Calculated properties

IrPt2AgO6 (R3) by r2SCAN meta-GGA → a 5.369 Å, unit-cell edge length c 14.14 Å, crystal density 11.10 g/cc, mean nearest-neighbour distance 2.036 Å, mean nearest-neighbour (NN) distance of platinum for a coordination number of 6 2.091 Å
Na3InCl6 (R-3) by r2SCAN meta-GGA → a 6.977 Å, unit-cell edge length c 17.84 Å
delafossite CuInO2 by DFT (PBEsol) → a 3.309 Å, unit-cell edge length c 17.26 Å; vs measured: a = 3.292, c = 17.388 Å (diffraction)
orthorhombic BeSiN2 (Pna21), Ge substitutional on Si (GeSi), 1-in-8 replacement by r2SCAN meta-GGA → a 4.992 Å, length of lattice vector b 5.762 Å, unit-cell edge length c 4.694 Å, doped-site bond distance d_avg, averaged over the 4 nearest neighbours 1.837 Å, relative variation of the volume per atom 1.251 %
La8Bi3Te4Se (R-3m), W substitutional on Bi (WBi), 1-in-6 replacement by r2SCAN meta-GGA → a 9.189 Å, unit-cell edge length c 22.50 Å, doped-site bond distance d_avg, averaged over the 6 nearest neighbours 2.921 Å, relative variation of the volume per atom -0.772 %
alpha-PbO (P4/nmm), Y substituting for Pb, 1 in 16 by r2SCAN+rVV10 → a 3.991 Å, unit-cell edge length c 4.976 Å, doped-site bond distance d_avg, averaged over the 4 nearest neighbours 2.186 Å, relative variation of the volume per atom -0.073 %
Zn2Sn2PSb3 (C2), In substitutional on Zn (InZn), 1-in-8 replacement by r2SCAN meta-GGA → a 13.78 Å, length of lattice vector b 6.215 Å, unit-cell edge length c 6.198 Å, doped-site bond distance d_avg, averaged over the 4 nearest neighbours 2.765 Å, relative variation of the volume per atom 2.439 %
GaAl6NP6 (Cm), Cd substitutional on Al (CdAl) (site 2 of 6), 1-in-18 replacement by r2SCAN meta-GGA → a 16.39 Å, length of lattice vector b 3.729 Å, unit-cell edge length c 9.289 Å, doped-site bond distance d_avg, averaged over the 4 nearest neighbours 2.508 Å, relative variation of the volume per atom 0.723 %
TiTaMn4 (F-43m) by r2SCAN meta-GGA (remark: doubtful) → a 6.832 Å
CoPt4Ni3Si4 (Pm) by r2SCAN meta-GGA → a 5.869 Å, length of lattice vector b 3.682 Å, unit-cell edge length c 7.022 Å
Ca2MgPt4Ge3 (C222), Au substitutional on Pt (AuPt) (site 2 of 3), 1-in-12 replacement by r2SCAN meta-GGA → a 6.016 Å, length of lattice vector b 5.988 Å, unit-cell edge length c 10.60 Å, doped-site bond distance d_avg, averaged over the 4 nearest neighbours 2.570 Å, relative variation of the volume per atom 1.086 %
InFeB2O6 (R-3), Pb substituting for In, 1 in 4 by r2SCAN meta-GGA (remark: not the ground state) → a 4.765 Å, unit-cell edge length c 15.18 Å, doped-site bond distance d_avg, averaged over the 6 nearest neighbours 2.314 Å, relative variation of the volume per atom 2.266 %
Cd6S5Te (Cm) by r2SCAN meta-GGA → a 15.63 Å, length of lattice vector b 4.249 Å, unit-cell edge length c 10.07 Å
Cs2GeI4 (I4/mmm) by HSE06 hybrid DFT → a 5.911 Å, unit-cell edge length c 19.30 Å, crystal density 4.167 g/cc, mean nearest-neighbour distance 3.246 Å, shortest nearest-neighbor distance 2.956 Å
TaNbMoP3 (Amm2), Zr substitutional on Nb (ZrNb), 1-in-5 replacement by r2SCAN meta-GGA → a 3.281 Å, length of lattice vector b 3.301 Å, unit-cell edge length c 17.23 Å, doped-site bond distance d_avg, averaged over the 6 nearest neighbours 2.577 Å, relative variation of the volume per atom 1.035 %
ZnSnPSb (Cc) by r2SCAN meta-GGA → a 8.466 Å, length of lattice vector b 8.480 Å, unit-cell edge length c 7.293 Å
AlB2-type ScB2, P substitutional on B (PB), 1-in-16 replacement by r2SCAN meta-GGA → a 3.162 Å, unit-cell edge length c 3.572 Å, doped-site bond distance d_avg, averaged over the 3 nearest neighbours 1.944 Å, relative variation of the volume per atom 2.562 %
Zr4NiGe (I422) by r2SCAN meta-GGA → a 6.541 Å, unit-cell edge length c 5.401 Å, crystal density 7.131 g/cc, mean nearest-neighbour distance 2.772 Å, shortest nearest-neighbor distance 2.700 Å
InAlN2 (Cm), O substitutional on N (ON) (site 2 of 6), 1-in-16 replacement by r2SCAN meta-GGA → a 10.76 Å, length of lattice vector b 6.636 Å, unit-cell edge length c 7.868 Å, doped-site bond distance d_avg, averaged over the 4 nearest neighbours 2.095 Å, relative variation of the volume per atom 0.587 %
SrWGaO5 (C2/c), V substituting for W, 1 in 4 by r2SCAN meta-GGA → a 6.819 Å, length of lattice vector b 9.130 Å, unit-cell edge length c 7.419 Å, doped-site bond distance d_avg, averaged over the 6 nearest neighbours 1.993 Å, relative variation of the volume per atom -1.417 %
Ti2CrCN2 (I4mm), vanadium substitutional on Cr, doped with 20% vanadium by r2SCAN meta-GGA (remark: not the ground state; doubtful) → a 2.999 Å, unit-cell edge length c 12.65 Å, doped-site bond distance d_avg, averaged over the 6 nearest neighbours 2.134 Å, relative variation of the volume per atom -0.062 %
CePdP (P63/mmc) by DFT (PBEsol) → a 4.148 Å, unit-cell edge length c 7.756 Å; vs measured: a = 4.248, c = 7.799 Å (Ni2In type)
Sc7Co2Se2 (Imm2) by r2SCAN meta-GGA → a 3.568 Å, length of lattice vector b 13.90 Å, unit-cell edge length c 8.621 Å, crystal density 4.586 g/cc, mean nearest-neighbour distance 2.647 Å, shortest nearest-neighbor distance 2.538 Å
SnPt4Se10 (P-3m1), Bi substitutional on Sn (BiSn), 1-in-4 replacement by r2SCAN+D3(BJ) → a 3.761 Å, unit-cell edge length c 26.80 Å, doped-site bond distance d_avg, averaged over the 6 nearest neighbours 2.819 Å, relative variation of the volume per atom -0.662 %
MgNi2Si2 (I4/mmm), Zn substituting for Si, 1 in 10 by r2SCAN meta-GGA → a 3.792 Å, unit-cell edge length c 9.656 Å, doped-site bond distance d_avg, averaged over the 5 nearest neighbours 2.381 Å, relative variation of the volume per atom 0.413 %
Ta3Nb5N8 (P3m1) by r2SCAN meta-GGA → a 2.948 Å, unit-cell edge length c 23.05 Å
TaFeB4 (P6/mmm) by DFT (PBEsol) → a 3.085 Å, unit-cell edge length c 5.790 Å
In2Ga3P4Sb (P1) by r2SCAN meta-GGA → a 4.081 Å, length of lattice vector b 4.081 Å, unit-cell edge length c 16.89 Å
CaAl2Te4 (I422), As substitutional on Te (AsTe), 1-in-16 replacement by r2SCAN meta-GGA → a 8.115 Å, unit-cell edge length c 6.704 Å, doped-site bond distance d_avg, averaged over the 2 nearest neighbours 2.432 Å, relative variation of the volume per atom -1.815 %
Sr2Hf3S8 (C2/m), Cl substituting for S (site 1 of 3), 1 in 16 by r2SCAN meta-GGA → a 14.31 Å, length of lattice vector b 7.608 Å, unit-cell edge length c 6.473 Å, doped-site bond distance d_avg, averaged over the 4 nearest neighbours 2.857 Å, relative variation of the volume per atom 0.206 %
MoWRu5Cu (Amm2) by r2SCAN meta-GGA → a 4.316 Å, length of lattice vector b 5.464 Å, unit-cell edge length c 9.350 Å, crystal density 12.78 g/cc, mean nearest-neighbour distance 2.652 Å, mean nearest-neighbour (NN) distance of tungsten for a coordination number of 12 2.702 Å
Ti7TaC4 (R3m) by r2SCAN meta-GGA → a 6.111 Å, unit-cell edge length c 14.93 Å